Calculated properties

In experiments on unstrained Si3N4 (P31c), the optical gap is 5.6 eV (powder, diffuse reflectance edge). Within LDA, alpha-Si3N4 (under biaxial strain of +2.4% in the (0001) plane, other dimensions fixed) is found to have a calculated band gap of 4.22 eV.
Within HSE06, AlBNSb (space group #187) is found to have a calculated band gap of 0.00 eV.
spinel In2CdO4 (space group #227) (under biaxial strain of -3% in the (110) plane, other dimensions fixed) was studied in HSE06@PBE, where its calculated band gap equals 2.52 eV.
PbLu3S4 (space group #221) (using the Lu3ScS4 cell parameters) was studied in PBE, where its calculated band gap equals 0.00 eV.